Calculated properties

- As2In3Sb (space group I-4m2): DFT (PBEsol) (remark: without LO-TO splitting) top optical phonon 203 cm-1
- GeRuSi (space group P4/nmm): PET-MAD-S 1.6 (machine-learned potential) (remark: without LO-TO splitting) top optical phonon 417 cm-1
- zinc-blende SiGe (space group F-43m), -1.6% biaxial strain in the (001) plane: Tersoff (force field) (remark: without LO-TO splitting) top optical phonon 461 cm-1; vs measured: Si0.5Ge0.5 (diamond-type random alloy, Fd-3m): highest zone-centre phonon 490 cm⁻¹ (film, 300 K, Raman scattering)
- thallium bismuth selenide (TlBiSe2) (space group R-3m): PET-OMAD-S (machine-learned potential) (remark: without LO-TO splitting) top optical phonon 144 cm-1
- TiMoN2 (space group P-6m2): DFT (PBEsol) (remark: without LO-TO splitting) top optical phonon 605 cm-1
- KLiTe (space group P4/nmm): DFT (PBEsol) (remark: without LO-TO splitting) top optical phonon 334 cm-1
- α-MoB2 (space group P6/mmm), at 16 GPa: PET-MAD-S 1.6 (machine-learned potential) (remark: without LO-TO splitting) top optical phonon 913 cm-1
- hexagonal lanthanum oxide: DFT (PBEsol) (remark: without LO-TO splitting) top optical phonon 439 cm-1; vs measured: highest zone-centre phonon 408 cm⁻¹ (single crystal, Raman spectroscopy)